DFT results

At the DFT-r2SCAN level, Co₁₇Zr₂ (No. 166) shows a mean atomic volume of 12.1 Å³ per atom.

At the PBEsol, at 300 K with vibrations level, NiTc₅Y₃Si₆ (No. 22) shows a vibrationally corrected PBEsol equilibrium volume at room temperature of 16.50 Å³ per atom.

At the DFT-PBE level, RuBiBr (No. 176) shows a magnetic moment per atom of 0.12 Bohr magnetons per atom.

At the r²SCAN+U level, manganese(III) fluoride (MnF₃) (No. 14) shows a magnetic moment per atom of 1.00 Bohr magnetons per atom.

According to r²SCANh, GaY₂LaO₆ (No. 36) has a magnetic moment per atom of 0.00 Bohr magnetons per atom.

According to DFT-r2SCAN, KCdP7 (R3) has a mean atomic volume of 27.2 Å³ per atom.

At the DFT-r2SCAN level, Cs2ZrF6 (P-3m1) shows a cesium p-band centre (occupied states only) of -3.81 eV.

At the DFT-r2SCAN level, PtOs₄ (No. 194) shows a ΔHf of 0.06 eV per atom.

According to r²SCAN+U, MnPtO3 (R-3) has a ΔHf of -1.26 eV per atom.

According to DFT-r2SCAN, CdCs₂S₂ (No. 72) has a mean atomic volume of 35.3 Å³ per atom.

According to DFT-r2SCAN, AlV₄ (No. 139) (NM calculation) has a density of 5.60 g/cm3, a cohesive energy per atom of 4.58 eV per atom and a density of states at the Fermi energy of 0.98 per eV per atom.

According to r²SCAN+rVV10, ZrCuNaS₃ (No. 63) has a ΔHf of -1.42 eV per atom.

According to PBE0, GeSiH₂Cl₆ (No. 31) has a computed band gap Eg of 7.45 eV.

According to DFT-r2SCAN, Ni₂MnLa (No. 225) has a magnetic moment per atom of 1.25 Bohr magnetons per atom.

At the DFT-r2SCAN level, AlPt₄Y (No. 51) shows a magnetic moment per atom of 0.00 Bohr magnetons per atom.

At the r²SCAN+rVV10 level, SnInLiTe₄ (No. 82) shows a mean atomic volume of 34.8 Å³ per atom.

According to DFT-r2SCAN, AcBC₂N₂ (No. 2) has a mean atomic volume of 15.4 Å³ per atom.

According to DFT-HSE06, NbMg₂N₃ (No. 15) has a ΔHf of -1.07 eV per atom.

According to r²SCAN+rVV10, BeBaI₄ (No. 125) has a density of 4.80 g/cm3 and a cohesive energy per atom of 3.29 eV per atom.

At the a test of r²SCAN's magnetic order (no splitting calculated) level, MnCuKF₆ (No. 15) shows a mean altermagnetic spin-splitting energy calculated with the HSE06 hybrid functional of 0.000 eV.

At the DD-r²SCANH with spin-orbit coupling level, Lu₂Ba₃O₆ (No. 167) shows a DD-r²SCANH Eg(min. direct) − Eg(fundamental) of 0.03 eV.

At the DFT-r2SCAN level, RhCaLiCl₆ (No. 163) shows a mean atomic volume of 22.4 Å³ per atom.

According to DFT-r2SCAN, ScEuNa₂O₄ (No. 166) has a mean atomic volume of 13.1 Å³ per atom.

According to DFT-PBE, AgKSe (No. 129) has a mean atomic volume of 26.9 Å³ per atom. Experimentally, AgKSe (P4/nmm) has a volume of 25.84 Å³/atom (diffraction).

At the optB86b-vdW level, BPN2F2 (P-421m) shows a density of 3.10 g/cm3 and a signed distance to the hull of all other phases (positive above) of 205 meV per atom.

At the DFT-HSE06 level, BePO₂N (No. 9) shows a magnetic moment per atom of 0.00 Bohr magnetons per atom.

At the DFT-PBE level, cesium hexafluorogermanate (Cs₂GeF₆) (No. 186) shows a ΔHf of -2.76 eV per atom.

At the TASK level, LiS4 (C2) shows a TASK-calculated energy separation between the lowest direct gap and the fundamental gap of 0.53 eV.

At the r²SCAN+rVV10 level, Rb₂Te₇ (No. 148) shows a density of 4.96 g/cm3, a signed distance to the hull of all other phases (positive above) of 91 meV per atom and a cohesive energy per atom of 2.54 eV per atom.

According to r²SCAN+rVV10, Bi₃MgCa₂Cs₃ (No. 59) has a mean atomic volume of 42.0 Å³ per atom.

According to DFT-r2SCAN, Be₄CoNb (No. 191) has a ΔHf of -0.15 eV per atom.

At the DFT-r2SCAN level, Cd3O2Cl2 (P21/c) shows a density of 5.64 g/cm3, a signed distance to the hull of all other phases (positive above) of -5 meV per atom and a cohesive energy per atom of 2.95 eV per atom.